DFT results

We ran DFT (r2SCAN) on Bi2O2Se (I4/mmm) (remark: doubtful) and found that its hole conductivity effective mass (directional harmonic mean) is 0.595 m0. Measurements on it find a hole mass of 0.3 m_e (single crystal, transverse, ARPES).